Computed values

DFT-PBEsol gives KHS [P21/m] (-2.4% biaxial strain in the (001) plane) a calculated band gap of 3.31 eV.

In experiments on PtSe2 (1T, P-3m1), the band gap is 0.62 eV (film, bilayer, scanning tunneling spectroscopy). DFT-PBEsol gives orthorhombic platinum(IV) selenide [Pnnm] a calculated band gap of 0.00 eV.

r2SCAN+SOC predicts that monoclinic ordered Mo0.5W2.5Pt [C2/m] has a calculated band gap of 0.00 eV.

HSE12+SOC gives 9R perovskite barium metasilicate (+1.2% biaxial strain in the (11-20) plane) a calculated band gap of 5.70 eV.

r2SCAN+D3(BJ)-ATM+SOC predicts that monoclinic MgZnHg4Se4Te2 [Cm] (at 8 GPa) has a calculated band gap of 0.80 eV.

HISS predicts that orthorhombic La2Sc [Cmcm] (remark: doubtful: it relaxed to a cell whose proportions differ from the given one's by over 8%) has a calculated band gap of 0.00 eV.

DFT (LDA) gives rhombohedral TiZrVSe6 [R3] (on the lattice of TiZrSnSe6) a calculated band gap of 0.00 eV.

DFT-HSE06 predicts that cubic HfVW2 [F-43m] (on the lattice of NbVW2) has a calculated band gap of 0.00 eV.

optB86b-vdW predicts that tetragonal PbGeAs2 [I-42d] (on the lattice of CdGeAs2) has a calculated band gap of 0.00 eV.

DFT-PBEsol predicts that wurtzite-stannite Cu2CdSiSe4 (+2.25% shear strain between [100] and [001]) has a calculated band gap of 0.37 eV.

As measured, Ge0.8Si0.2 (alloy, Fd-3m) has a band gap of 0.86 eV (single crystal). rev-vdW-DF2 predicts that Ge4Si [C2/m] has a calculated band gap of 0.31 eV.

In the lab, unstrained HfO2 (monoclinic, P21/c) shows a band gap of 5.7 eV. DFT (LDA) gives o-hafnium(IV) oxide [Pca21] (-1% biaxial strain in the (100) plane) a calculated band gap of 4.37 eV.

DFT (LDA) predicts that trigonal Rb2PtC2 [P-3m1] (on the lattice of Cs2PtC2) has a calculated band gap of 0.91 eV.

BEEF-vdW predicts that tetragonal MgIrNiGa [I-4m2] (remark: doubtful: it relaxed to a cell whose proportions differ from the given one's by over 8%) has a calculated band gap of 0.00 eV.

In the lab, unstrained LaScO3 (Pnma) shows a band gap of 6.0 eV (onset of optical conductivity). GW (G0W0@r2SCAN) predicts that orthorhombic lanthanum scandium oxide (+2.4% uniaxial strain along [010]) has a calculated band gap of 6.53 eV.

HSE12s gives D019 Fe3Sn [P63/mmc] a calculated band gap of 0.00 eV.

DFT-PBEsol predicts that trigonal Sn2Ge3C [P3m1] (+2.4% biaxial strain in the (10-10) plane, other dimensions held) has a calculated band gap of 0.00 eV.

DFT-HSE06 gives orthorhombic Sn2OFBr [Cmme] (remark: doubtful: the cell's symmetry or starting geometry may have kept it from a lower structure) a calculated band gap of 2.41 eV.

DFT-HSE06 gives hexagonal Cd3SeC3 [P-6m2] (on the lattice of Ca3SeC3) a calculated band gap of 0.00 eV.

DFT-PBEsol gives BaHgAsH [P4/nmm] a calculated band gap of 0.00 eV.

In experiments on Ba3Lu4O9 (R3), the band gap is 5.64 eV (powder, diffuse reflectance). DFT-r2SCAN predicts that rhombohedral Ba3Lu4O9 [R3] has a calculated band gap of 3.95 eV.

TM predicts that trigonal Mo2Sn2PtS10 [P-3m1] has a calculated band gap of 0.00 eV.

DFT-PBEsol predicts that Zn4SeTe3 [R3m] has a calculated band gap of 0.64 eV.

HISS gives cubic Rb2PoCl6 [Fm-3m] a calculated band gap of 4.39 eV.